{"formula": "orthorhombic ZrTaTi₂Si₄", "sg": "Pmmm", "case": "-3.6% isotropic strain within the (100) plane", "xc": "GGA-PBEsol", "average volume per atom [Å3/atom]": 14.8}
{"formula": "orthorhombic PbSrTi₂O₆", "sg": "Amm2", "xc": "SevenNet-l3i5 (machine-learned potential)", "average volume per atom [Å3/atom]": 12.7}
{"formula": "rocksalt GeS", "sg": "Fm3̄m", "xc": "GGA-PBEsol", "average volume per atom [Å3/atom]": 19.0, "observed": "GeS (Pnma): volume 20.48 Å³/atom (diffraction)"}
{"formula": "orthorhombic ordered Sn₀.₂₅Si₀.₇₅", "sg": "Pmn2₁", "xc": "GFN1-xTB (tight binding)", "average volume per atom [Å3/atom]": 24.1}
{"formula": "monoclinic TiHf₂TaO₈", "sg": "P2", "xc": "MACE-MPA-0 (machine-learned potential)", "average volume per atom [Å3/atom]": 13.4}
{"formula": "tetragonal KHF₂", "sg": "I4/mcm", "case": "-2.4% isotropic strain within the (110) plane", "xc": "LDA", "average volume per atom [Å3/atom]": 11.8, "observed": "unstrained KHF2 (I4/mcm): volume 13.68 Å³/atom (diffraction)"}
{"formula": "rhombohedral La₄VAl₁₅", "sg": "R3̄m", "xc": "GGA-PBE", "average volume per atom [Å3/atom]": 20.7}
{"formula": "SnRuAs2", "sg": "R3m", "case": "at 2 GPa", "xc": "GGA-PBE", "average volume per atom [Å3/atom]": 24.1}
{"formula": "monoclinic ordered Ga₀.₅Al₀.₅N", "sg": "Cm", "case": "-1% isotropic strain within the (001) plane", "xc": "SevenNet-l3i5+D3(BJ) (machine-learned potential)", "average volume per atom [Å3/atom]": 10.8}
{"formula": "KYS2", "sg": "R-3m", "case": "+3% biaxial strain in the (0001) plane", "xc": "GGA-PBE", "average volume per atom [Å3/atom]": 27.3, "observed": "unstrained KYS2 (R-3m): volume 25.54 Å³/atom (293 K, diffraction)"}
{"formula": "tetragonal Y₃Si₆N₁₁", "sg": "P4bm", "xc": "GGA-PBEsol", "average volume per atom [Å3/atom]": 11.9}
{"formula": "CuPt-ordered In₀.₅Ga₀.₅P", "sg": "R3m", "xc": "GGA-PBEsol", "average volume per atom [Å3/atom]": 22.7}
{"formula": "CsCl-type FeCo", "xc": "GGA-PBEsol", "average volume per atom [Å3/atom]": 11.0, "observed": "volume 11.66 Å³/atom (diffraction)"}
{"formula": "BaCaHf2O6", "sg": "P4/mmm", "xc": "r²SCAN", "average volume per atom [Å3/atom]": 14.1}
{"formula": "BaCuP", "sg": "P63/mmc", "case": "+0.5% uniaxial strain along [0001]", "xc": "vdW-DF", "average volume per atom [Å3/atom]": 25.3}
{"formula": "tetragonal Zr₂HfCN₂", "sg": "I4/mmm", "xc": "SevenNet-l3i5 (machine-learned potential)", "average volume per atom [Å3/atom]": 12.4}
{"formula": "trigonal ZrSnTe₄", "sg": "P3̄m1", "xc": "r2SCAN+rVV10", "average volume per atom [Å3/atom]": 32.0}
{"formula": "ε-TiH2", "sg": "I4/mmm", "xc": "r²SCAN", "average volume per atom [Å3/atom]": 7.1, "observed": "volume 7.25 Å³/atom (diffraction)"}
{"formula": "L10 TiGa", "case": "+1.2% isotropic strain within the (001) plane", "xc": "GGA-PBEsol", "average volume per atom [Å3/atom]": 15.3}
{"formula": "Al3PAs2", "sg": "P3m1", "xc": "GFN1-xTB (tight binding)", "average volume per atom [Å3/atom]": 21.5}
{"formula": "trigonal ordered In₀.₅Ga₀.₅Te", "sg": "P3̄m1", "xc": "r2SCAN+rVV10", "average volume per atom [Å3/atom]": 33.2}
{"formula": "monoclinic Ta₃Nb₃C₄N₂", "sg": "Pm", "case": "uniaxially strained by +3% along [001]", "xc": "PET-OMAD-S (machine-learned potential)", "average volume per atom [Å3/atom]": 11.9}
{"formula": "tetragonal HfZrGe₂O₈", "sg": "I4̄", "xc": "MACE-MPA-0 (machine-learned potential)", "average volume per atom [Å3/atom]": 10.7}
{"formula": "monoclinic In₂Ge₂O₇", "xc": "PET-OMAD-S (machine-learned potential)", "average volume per atom [Å3/atom]": 13.0, "observed": "volume 12.73 Å³/atom (300 K, diffraction)"}